Q: What does MACE-MPA-0 (machine-learned potential) give for the strontium rhenium oxide SrReO3 in P63mc (remark: doubtful: it relaxed to a cell whose proportions differ from the given one's by over 8%; without LO-TO splitting)?
A: The highest Γ-point phonon frequency is 652 1/cm.

Task: estimate the RPBE result for KTlCl2 in P-3m1 (remark: without LO-TO splitting).
Answer: highest Γ-point phonon frequency 136 1/cm

Q: What does SevenNet-l3i5 (machine-learned potential) give for Ta2NbPAs2 in Pm (remark: without LO-TO splitting)?
A: The highest Γ-point phonon frequency is 317 1/cm.

Task: estimate the PBEsol result for antifluorite diiridium phosphide (remark: without LO-TO splitting).
Answer: highest Γ-point phonon frequency 345 1/cm

Task: estimate the PBE result for Cd2SeTe in P3m1 ((0001) plane strained biaxially by -3%) (remark: without LO-TO splitting).
Answer: highest Γ-point phonon frequency 170 1/cm

Task: estimate the rVV10 result for In2Ge2O5 in P-3m1 (remark: without LO-TO splitting).
Answer: highest Γ-point phonon frequency 463 1/cm

Q: What does MACE-MPA-0 (machine-learned potential) give for the hafnium ruthenium vanadium oxide Hf2RuVO8 in Cmm2 (remark: without LO-TO splitting)?
A: The highest Γ-point phonon frequency is 695 1/cm.

Task: estimate the PBE result for InGaSb2 in P3m1 (remark: without LO-TO splitting).
Answer: highest Γ-point phonon frequency 194 1/cm

Task: estimate the Stillinger-Weber (force field) result for Zn2SeTe in P3m1 (+3% uniaxial strain along [0001]) (remark: without LO-TO splitting).
Answer: highest Γ-point phonon frequency 310 1/cm

Q: What does PBE give for the gallium aluminum arsenide Ga2Al3As5 in I-4m2 (remark: without LO-TO splitting)?
A: The highest Γ-point phonon frequency is 376 1/cm.

Task: estimate the r²SCAN result for α-Ti in P63/mmc (remark: without LO-TO splitting).
Answer: highest Γ-point phonon frequency 172 1/cm

Q: What does WC give for a two-dimensional (2D) nanosheet of B2PN (biaxially strained in plane by +3%) (remark: without LO-TO splitting)?
A: The highest Γ-point phonon frequency is 1120 1/cm.

Q: What does LDA give for a two-dimensional (2D) nanosheet of CoCl2 (cobalt(II) chloride) (remark: without LO-TO splitting)?
A: The highest Γ-point phonon frequency is 284 1/cm.

Q: What does PBE+D3(BJ) give for Be3CS in P3m1 (-3.6% biaxial strain in the (0001) plane, other dimensions held) (remark: without LO-TO splitting)?
A: The highest Γ-point phonon frequency is 782 1/cm.

Task: estimate the MACE-MPA-0 (machine-learned potential) result for the indium lithium oxide InLiO in P-42m (remark: without LO-TO splitting).
Answer: highest Γ-point phonon frequency 740 1/cm

Task: estimate the PET-OMAD-S (machine-learned potential) result for Sn3N4 (tin(IV) nitride) in P63 (remark: without LO-TO splitting).
Answer: highest Γ-point phonon frequency 754 1/cm

Q: What does rev-vdW-DF2 give for BAs in P-6m2 (remark: without LO-TO splitting)?
A: The highest Γ-point phonon frequency is 823 1/cm.
In experiments on BAs (zinc blende, F-43m), the highest zone-centre phonon is 698 cm⁻¹ (single crystal, 294 K, Raman spectroscopy).

Task: estimate the PBEsol result for TiN (titanium mononitride) (at the lattice parameters of InN) (remark: without LO-TO splitting).
Answer: highest Γ-point phonon frequency 188 1/cm

Q: What does PBEsol give for L12 ScGa3 in Pm-3m (remark: without LO-TO splitting)?
A: The highest Γ-point phonon frequency is 256 1/cm.

Q: What does PET-OMat-S (machine-learned potential) give for the cadmium mercury telluride Cd6HgTe7 in R3m (remark: without LO-TO splitting)?
A: The highest Γ-point phonon frequency is 146 1/cm.

Task: estimate the PET-MAD-S 1.6 (machine-learned potential) result for the tantalum niobium nitride TaNbN in P4/nmm (remark: without LO-TO splitting).
Answer: highest Γ-point phonon frequency 609 1/cm

Task: estimate the PET-OMat-S (machine-learned potential) result for Zn2NCl in P3m1 (remark: without LO-TO splitting).
Answer: highest Γ-point phonon frequency 589 1/cm

Task: estimate the SevenNet-l3i5 (machine-learned potential) result for the Pt-Cu-Al compound PtCu6Al in R-3m (remark: without LO-TO splitting).
Answer: highest Γ-point phonon frequency 278 1/cm

Q: What does PET-OMat-S (machine-learned potential) give for the magnesium cadmium mercury selenide MgCdHg3Se5 in Imm2 (remark: without LO-TO splitting)?
A: The highest Γ-point phonon frequency is 273 1/cm.